DFT results

When the (100) facet of AgPS in Pnma (film 5.9 angstroms in thickness) is calculated with optB88-vdW, the work function Φ is 4.70 eV.
When the (11-20) surface of KRhTe2 in R3m (8.2 Å film) is calculated with r2SCAN meta-GGA, the E_surf is 0.52 J/m2.
When the (100) surface of CaMgZn2Al in I-4m2 (8.4 Å film) is calculated with r2SCAN meta-GGA, the average nearest-neighbor distance is 2.643 Å, the z_max − z_min of the slab's atomic positions is 6.451 Å and the shortest interatomic distance is 2.440 Å.
We ran HSE06 hybrid DFT on intermetallic Ti5Fe4Ga in P4/mmm and found that its density of states N(E) averaged over approximately EF ± 0.4 eV is 0.258 states/eV per atom.
We ran r2SCAN+SOC on a neutral zirconium-on-aluminum antisite defect in intermetallic ScZrTiAl in P4/nmm (32-atom host supercell, chemical potentials taken from the elemental phases) and found that its E_f is 1.73 eV.
When the (110) facet of manganese aluminum silicide (MnAlSi) in I4mm (film 4.2 angstroms in thickness) is calculated with optPBE-vdW, the magnetic moment is 0.66 μB per atom.
We ran HSE06 hybrid DFT on the (11-20) facet of intermetallic V3Ru4Zn in R-3m (film 6.3 angstroms in thickness) and found that its calculated energy gap is 0.00 eV.
When WS2 (R3m) is measured, the ionisation energy is 5.74 eV (film, 1 layer). When a two-dimensional (2D) nanosheet of 3R-tungsten(IV) sulfide (thickness of 3 layers) is calculated with DFT-LDA (remark: doubtful), the ionisation energy is 5.48 eV.
When SrPtGe3 in I4mm is calculated with r2SCAN+rVV10, the density of states N(E) averaged over approximately EF ± 0.2 eV is 0.318 states/eV per atom.
When the (11-20) facet of Hf2AsP in R3m (film 10.9 angstroms in thickness) is calculated with GGA-PBEsol, the E_surf is 2.00 J/m2.
We ran HISS on AgAl3AsPTe2 in I212121 and found that its directional harmonic mean hole mass ⟨1/mh*⟩⁻¹ is 0.625 m₀.
We ran r2SCAN+D3(BJ)-ATM on a neutral polonium-site vacancy in Rb2PoBr6 in I4/m (supercell size: 36 atoms) and found that its total magnetization of the cell is 4 Bohr magnetons and its largest atomic spin magnetic moment is 0.662 Bohr magnetons.
Measurements on BaTiO3 (perovskite) find a band gap of 3.2 eV (approximate, undoped). When hexagonal BaTiO3 in P63/mmc is calculated with AM05, the calculated largest gap near EF is 1.785 eV and the calculated gap between the highest occupied and lowest unoccupied levels is 1.785 eV.
We ran r2SCAN meta-GGA on the (001) facet of intermetallic NiCu3 in Pmmn (film 12.9 angstroms in thickness) (remark: doubtful) and found that its density of states N(E) averaged over approximately EF ± 0.2 eV is 0.414 states/eV per atom.
When Ca substituting for Y in SrY2O4 in Fd-3m (1 in 8) is calculated with r2SCAN meta-GGA, the energy of substitution is 4.37 eV.
We ran PET-OMat-S (machine-learned potential) on the (110) facet of intermetallic Fe4Pt5Ni in P4/mmm (film 7.6 angstroms in thickness) and found that its E_surf is 2.18 J/m2.
When undoped Zn4B6O13 (I-43m) is measured, the band gap is 5.82 eV (powder, absorption spectroscopy). When a selenium-for-oxygen substitution (4-fold site) in Zn4B6O13 in I-43m (7.69% Se-doped) is calculated with HSE12, the calculated largest gap near EF is 6.639 eV and the calculated gap between the highest occupied and lowest unoccupied levels is 6.639 eV.
When iron nickel phosphide (FeNi3P2) in C2/c is calculated with GGA-PBEsol (remark: doubtful: it relaxed to a cell whose proportions differ from the given one's by over 8%), the lowest zone-center optical phonon frequency (negative if imaginary) is 18.35 cm-1.
When the (100) facet of intermetallic CaSc2Zn9 in C2/m (film 4.3 angstroms in thickness) is calculated with MACE-MPA-0 (machine-learned potential), the E_surf is 1.07 J/m2.
We ran optB88-vdW on a slab cut parallel to the (100) plane of vanadium nitride (V4N3) (~8 Å thick) and found that its density of states N(E) averaged over approximately EF ± 0.2 eV is 0.773 states/eV per atom.
We ran HSE12 on the (110) facet of Rb3TaSe2Po2 in Fmm2 (film 12.7 angstroms in thickness) and found that its calculated energy gap is 2.51 eV.
When the (100) facet of Cd5S4Se in I-4 (film 9.3 angstroms in thickness) is calculated with HSE06 hybrid DFT, the average nearest-neighbor distance is 2.429 Å, the z_max − z_min of the slab's atomic positions is 8.996 Å and the shortest interatomic distance is 2.327 Å.
We ran r2SCAN meta-GGA on Cd substituting for Tl (6-fold site) in Nb2Tl5S4Cl9 in Immm (1 in 10) (remark: doubtful) and found that its total magnetization of the cell is 0.335 Bohr magnetons and its largest atomic spin magnetic moment is 0.023 Bohr magnetons.
When a neutral Bi-on-Mo antisite (5-fold site) in CuBiMo2O8 in P1 (36-atom cell) is calculated with DD-PBE0 (remark: doubtful), the calculated largest gap near EF is 1.495 eV.